First-principles data

Q: What does r2SCAN+D3(BJ) give for an atomically thin sheet of Hf2S2SeTe (Pm) (2L)?
A: The ionization energy is 5.17 eV.

Q: What does LDA give for the (010) surface of GaAl3As4 (Cm) (8.0 Å film)?
A: The ionization energy is 5.64 eV.

Q: What does PBEsol give for a delafossite AlAuO2(11-20) slab (R-3m) (film 4.3 angstroms in thickness)?
A: The ionization energy is 4.79 eV.

Task: estimate the r2SCAN result for a HgSe2Zn(11-20) slab (R3m) (film 6.2 angstroms in thickness).
Answer: ionization energy 5.77 eV

Task: estimate the LDA result for an Au2GeK2Se4(010) slab (Fddd) (film 14.0 angstroms in thickness).
Answer: ionization energy 5.31 eV

Q: What does r2SCAN give for a β-N4Sn3(0001) slab (P63/m) (film 8.6 angstroms in thickness)?
A: The ionization energy is 5.92 eV.
Measurements on N4Sn3 (Fd-3m) find an ionisation energy of 5.9 eV (film).

Q: What does LDA give for an atomically thin sheet of Al2H8Mg (P-3m1) (thickness 1 layer)?
A: The ionization energy is 7.84 eV.

Task: estimate the PBE result for a H3Li2Rb(11-20) slab (P-3m1) (film 5.0 angstroms in thickness) (remark: doubtful: the cells may differ in a second way, such as a distortion that only some of them made, so their differences needn't come from the stated change).
Answer: ionization energy 3.93 eV

Task: estimate the PBE result for a (010) slab of alumotantite (AlO4Ta) (film 11.4 angstroms in thickness).
Answer: ionization energy 6.99 eV

Q: What does PBEsol give for the (110) surface of double perovskite Cs2AgInF6 (Fm-3m) (12.7 Å film)?
A: The ionization energy is 6.00 eV.

Task: estimate the r2SCAN+D3(BJ) result for a (0001)-cut slab of Te (~12 Å thick).
Answer: ionization energy 5.36 eV

Q: What does PBE give for an O2Si(010) slab (Cc) (film 8.8 angstroms in thickness)?
A: The ionization energy is 6.60 eV.
Experiment gives O2Si (amorphous) an ionisation energy of 9.4 eV.

Task: estimate the PBEsol result for a HfO4Ti(010) slab (Pc) (film 4.9 angstroms in thickness).
Answer: ionization energy 7.76 eV

Task: estimate the PBE result for an atomically thin sheet of SSb2Se2 (remark: doubtful).
Answer: ionization energy 5.57 eV

Task: estimate the PBE+D3(BJ) result for the (010) surface of MgSiSb2 (Pna21) (4.5 Å film).
Answer: ionization energy 4.88 eV

Q: What does PBE give for the (010) surface of In3AlP4 (Cm) (6.2 Å film)?
A: The ionization energy is 5.36 eV.